Relaxed structures from a DFT study of interstitial H in ZnO (P63mc)

They can include metastable forms and reference structures, such as a clean host or a free molecule. Learned potentials proposed many of the starting structures, and made any amorphous part.

A periodic cell (HO36Zn36, charge +1), relaxed in r2SCAN with forces of up to 0.37 eV/Å left:
73
Lattice="9.7064 0 0 4.8532 8.406 0 0 0 10.4233" pbc="T T T"
Zn 6.481 1.861 0.011
Zn 8.085 4.648 0.024
Zn 4.851 4.705 0
Zn 11.32 4.694 0.041
Zn 9.734 7.455 0.04
Zn 12.935 7.473 0.047
Zn 3.456 1.996 0.112
Zn 9.606 1.989 0.115
Zn 6.571 7.282 0.157
O 3.206 1.853 1.998
O 6.443 1.858 1.981
O 9.691 1.871 2.04
O 4.832 4.662 1.972
O 8.075 4.662 1.996
O 11.313 4.666 2.006
O 9.698 7.465 2.006
O 12.94 7.468 2.007
O 6.477 7.447 2.066
Zn 1.591 0.918 2.65
Zn 4.846 0.913 2.65
Zn 8.053 0.924 2.637
Zn 3.219 3.744 2.645
Zn 6.448 3.725 2.618
Zn 11.321 6.535 2.638
Zn 9.694 3.752 2.658
Zn 4.825 6.514 2.654
Zn 8.116 6.508 2.684
O 1.623 0.941 4.618
O 4.857 0.935 4.611
O 8.08 0.932 4.602
O 3.238 3.744 4.607
O 6.469 3.738 4.591
O 9.707 3.749 4.619
O 4.847 6.535 4.616
O 8.107 6.534 4.638
O 11.332 6.544 4.607
Zn 3.251 1.88 5.218
Zn 6.475 1.878 5.237
Zn 9.693 1.876 5.208
Zn 4.863 4.67 5.242
Zn 11.328 4.682 5.243
Zn 6.475 7.463 5.207
Zn 12.945 7.478 5.249
Zn 8.082 4.663 5.253
Zn 9.725 7.477 5.254
O 3.261 1.885 7.21
O 6.467 1.869 7.214
O 9.695 1.871 7.189
O 4.852 4.667 7.219
O 8.078 4.662 7.225
O 11.318 4.672 7.217
O 6.474 7.465 7.189
O 9.707 7.466 7.226
O 12.947 7.474 7.226
Zn 1.645 0.953 7.656
Zn 4.864 0.921 7.82
Zn 8.078 0.939 7.823
Zn 6.464 3.73 7.837
Zn 9.7 3.733 7.822
Zn 3.227 3.753 7.819
Zn 4.858 6.529 7.813
Zn 8.084 6.531 7.822
Zn 11.327 6.537 7.84
H 0.522 0.189 9.455
O 1.297 0.729 9.697
O 4.838 0.913 9.806
O 8.097 0.936 9.813
O 3.217 3.738 9.806
O 6.453 3.733 9.818
O 9.717 3.758 9.804
O 8.135 6.511 9.804
O 11.343 6.542 9.816
O 4.878 6.582 9.811
